Simulation summary

[PBE] B6P (R-3m), (0001) surface, 7.9 Å film: average nearest-neighbor distance = 1.730 angstrom, geometric slab thickness excluding atomic radii = 6.409 angstrom, minimum atomic pair distance r_min = 1.591 angstrom
[PBE] Al2GaH9 (No. 164): length of lattice vector a = 4.899 angstrom, c-axis lattice parameter = 6.001 angstrom, ρ = 1.767 g/cc, average nearest-neighbor distance = 1.725 angstrom, mean nearest-neighbour (NN) distance of aluminum for a coordination number of 6 = 1.723 angstrom
[PBE+D3(BJ)] CuSnO2 (P4mm): mean atomic volume = 15.3 A^3/atom
[rev-vdW-DF2] CdMoO6Te (No. 113), 2D sheet, 2L: ionization potential (IP) = 8.21 eV
[PBE+D3(BJ)] vulcanite (CuTe): length of lattice vector a = 3.140 angstrom, cell parameter along the b axis = 3.992 angstrom, c-axis lattice parameter = 6.802 angstrom; vs expt.: a = 3.1, b = 4.02, c = 6.86 Å (diffraction, on the paper's own axes)
[PET-OMAD-S (machine-learned potential)] Li3NbS3Te (No. 160): formation energy per atom = -1.00 eV atom⁻¹
[PBEsol] AsCl2K4Na4P (No. 6), neutral missing Na atom (next to 3 Cl and 1 P), calculated in a cell of 24 atoms: average displacement of first-nearest-neighbor atoms away from the defect site = 0.310 angstrom, largest host-atom relaxation distance = 0.391 angstrom
[SevenNet-0 (machine-learned potential)] RuCoGaAl (P4mm), (110) surface, 6.3 Å film: surface formation energy = 1.94 J m-2
[rigid-ion Morse (force field)] rutile GeO2 (100), 11.1 Å thick layer: surface formation energy = 2.10 J m-2
[revTPSS] As2In3N (No. 156), substitutional C impurity at the N site, 1 of 4 replaced: DOS within ~0.4 eV of EF = 0.153 states/eV per atom
[PBE] N2TaW (No. 44): DOS within ~0.2 eV of EF = 0.366 states/eV per atom
[PBEsol] In2Ga3As5 (C2) (remark: doubtful: the gap is so narrow that the bands may be crossed or inverted): theoretical bandgap energy = 0.04 eV; vs expt.: Ga0.6In0.4As (alloy, F-43m): band gap = 0.9 eV (polycrystal, direct, n-type, extrapolated to 0 K, optical absorption)